Calculated properties

HfZrMo2Si2 (space group Pmc2_1), +0.8% biaxial strain parallel to (001); PBEsol; mean density of states in a window of roughly ±0.4 eV centred on EF: 0.470 states/eV per atom; E_strain: 2.053 meV atom⁻¹; average in-plane stress (tensile positive): 2.619 GPa
TaTiSi4 (space group Amm2); PET-OMAD-S (machine-learned potential); ΔEf: -0.55 eV per atom
face-centered cubic metallic silver, -2% uniaxial deformation along [001]; PBEsol; average volume per atom: 16.6 A^3/atom; vs measured: unstrained Ag (Fm-3m): volume 17.06 Å³/atom (diffraction)
γ-tungstia, -2.4% biaxial strain parallel to (100); MACE-MPA-0 (machine-learned potential) (remark: doubtful); E_strain: 6.322 meV atom⁻¹; average in-plane stress (tensile positive): -3.379 GPa
TiSn2S6 (space group P-3m1), +2.4% biaxial strain parallel to (0001); LDA (remark: doubtful: the gap is so narrow that the bands may be inverted); average electron effective mass: 0.39 m₀
BaSrHf2O6 (space group Cmmm); AM05; hole eff. mass (directional harmonic avg.): 1.193 m₀
MoPb2 (space group P6_222); PBE; Hill-averaged shear modulus GH: 38.38 GPa; Young's modulus (Voigt–Reuss–Hill average): 100.7 GPa; elastic stiffness coefficient c11: 123.9 GPa; elastic stiffness coefficient c12: 57.36 GPa; elastic stiffness coefficient c13: 67.39 GPa; elastic stiffness coefficient c33: 185.4 GPa
pyrite-type PtSb2 (space group Pa-3); r2SCAN; average volume per atom: 22.9 A^3/atom; vs measured: volume 22.28 Å³/atom (diffraction)
CoCuGe2 (space group Pmn2_1), +1% biaxial strain parallel to (100); PBEsol; maximum first-shell Ge–neighbour separation r_max: 2.835 angstrom; out-of-plane strain ε⊥ for the (100) orientation: -1.338 %
BiRuLa2O6 (space group R3); PBE (remark: doubtful: the cell's symmetry or starting geometry may have kept it from a lower structure); mean density of states in a window of roughly ±0.2 eV centred on EF: 0.505 states/eV per atom
Mg4CdZnO6 (space group P2/m), at 4 gigapascals; SevenNet-0+D3(BJ) (machine-learned potential); average volume per atom: 9.9 A^3/atom
Sc3In2Ga3 (space group P-6m2), +2% uniaxial strain along [0001]; LDA; average volume per atom: 19.9 A^3/atom
GeSSe (space group P2_1/m); r2SCAN+rVV10 (remark: doubtful: the gap is so narrow that the bands may be crossed or inverted); calculated band gap: 0.12 eV
BiAlS3 (space group R3c); PET-OMAD-S (machine-learned potential); average volume per atom: 21.0 A^3/atom
HfTiGe2 (space group Pmma), -2.4% uniaxial deformation along [001]; WC; calculated band gap: 0.00 eV
FeNi3S8 (space group R-3); PET-OMat-S (machine-learned potential); average volume per atom: 14.3 A^3/atom